Calculated properties

PBEsol gives YNiSb in F-43m a bulk modulus B of 101 GPa.
Experiment gives NbVMo (alloy, Im-3m) a bulk modulus of 223.1 GPa (from elastic constants measured by in-situ neutron diffraction). PBEsol gives NbVMo in I4mm, #107 a bulk modulus B of 215 GPa.
In experiments on KI (Fm-3m) at ambient pressure, the bulk modulus is 11.7 GPa. PBEsol gives rock-salt KI (at 1 GPa) a bulk modulus B of 17 GPa.
PET-OMAD-S (machine-learned potential) gives YRu₂P₂ in I4/mmm, #139 a bulk modulus B of 166 GPa.
PET-OMAD-S (machine-learned potential) predicts that Ni₃InN in Pm3̄m, #221 has a bulk modulus B of 194 GPa.
In experiments on RbI (Fm-3m), the bulk modulus is 10.77 GPa (rock salt, single crystal, 300 K, adiabatic, ultrasonic pulse). LDA predicts that rock-salt RbI in Fm-3m has a bulk modulus B of 14 GPa.
AM05 predicts that LiLa3 in Pm-3m has a bulk modulus B of 27 GPa.
Experiment gives SnSe (GeS-type orthorhombic (Phase I), Pnma) a bulk modulus of 39.8 GPa (powder, 300 K, EOS fit to synchrotron XRD P-V data). PET-OMAD-S (machine-learned potential) predicts that rock-salt SnSe has a bulk modulus B of 57 GPa.
PBEsol predicts that Cd₂ZnS₃ in P3m1, #156 has a bulk modulus B of 65 GPa.
PBEsol predicts that HfMo3N4 in P-6m2 has a bulk modulus B of 336 GPa.
When Cu (fcc, Fm-3m) at ambient pressure is measured, the bulk modulus is 137 GPa. PBEsol gives Cu (at 4.5 GPa) a bulk modulus B of 187 GPa.
PBE gives ordered RbI₀.₂₅Cl₀.₇₅ in Pm3̄m, #221 a bulk modulus B of 12 GPa.
PBEsol gives Heusler ZrNi₂Al a bulk modulus B of 166 GPa.
In experiments on KF (NaCl structure, Fm-3m) at ambient pressure, the bulk modulus is 31.6 GPa (298 K, from single-crystal elastic constants). PBE gives KF in Fm3̄m, #225 (at 10 GPa) a bulk modulus B of 74 GPa.
Measurements on unstrained HgAl2Se4 (defect chalcopyrite, I-4) find a bulk modulus of 66 GPa. PBEsol gives HgAl₂Se₄ in I4̄, #82 (keeping the HgAl₂S₄ lattice) a bulk modulus B of 71 GPa.
When CsI (Pm-3m) is measured, the bulk modulus is 12.7 GPa (single crystal, 300 K, from single-crystal elastic constants). PET-OMAD-S (machine-learned potential) predicts that CsCl-type CsI in Pm3̄m, #221 has a bulk modulus B of 12 GPa.
Experimentally, Li (Im-3m) has a bulk modulus of 13.3 GPa (single crystal, from single-crystal elastic constants). PET-OMAD-S (machine-learned potential) predicts that Sm-type Li has a bulk modulus B of 13 GPa.
PBEsol gives Heusler TaNi₂Ga a bulk modulus B of 214 GPa.
In the lab, unstrained ZnTe (cubic ZnS type, F-43m) shows a bulk modulus of 51 GPa (mean cation polyhedral modulus, equals crystal's by symmetry). PBEsol predicts that ZnTe in F-43m (-0.5% biaxial strain in the (111) plane) has a bulk modulus B of 54 GPa.
Experiment gives CdTe (Fm-3m) a bulk modulus of 68.7 GPa (6-coordinate, high-pressure phase). PBEsol gives B1 CdTe a bulk modulus B of 57 GPa.
PBEsol gives B₃N₂As in I4̄m2, #119 a bulk modulus B of 255 GPa.
PBEsol predicts that Ge2SiC in P-4m2 (-3% biaxial strain in the (001) plane) has a bulk modulus B of 130 GPa.
PET-OMAD-S (machine-learned potential) gives L12 Pt₃Sn (at 12 GPa) a bulk modulus B of 277 GPa.
PBEsol predicts that ordered Sc₀.₅Al₀.₅N in P4̄m2, #115 ((001)-plane biaxial strain: +2%) has a bulk modulus B of 161 GPa.
PBEsol gives GaBAs₂ in R3m, #160 ((0001)-plane biaxial strain: +0.8%) a bulk modulus B of 88 GPa.
PBEsol gives AlB₂N₃ in I4̄m2, #119 ((001)-plane biaxial strain: +1.6%) a bulk modulus B of 278 GPa.
When CaCu2Si2 (I4/mmm) is measured, the bulk modulus is 93 GPa. PBEsol predicts that CaCu₂Si₂ in I4/mmm, #139 has a bulk modulus B of 102 GPa.
When BP (F-43m) is measured, the bulk modulus is 173 GPa (zinc blende, elastic measurements). PBE gives zinc-blende BP a bulk modulus B of 162 GPa.
PBEsol gives NaInSe2 in R-3m (+2.4% biaxial strain in the (0001) plane) a bulk modulus B of 36 GPa.
PET-OMAD-S (machine-learned potential) gives Sn₃WO₈ in Immm, #71 a bulk modulus B of 146 GPa.
PBEsol gives Ca₃NSb in Pm3̄m, #221 a bulk modulus B of 63 GPa.
PBEsol gives ordered Sr₀.₇₅Ca₀.₂₅Te in Pm3̄m, #221 a bulk modulus B of 37 GPa.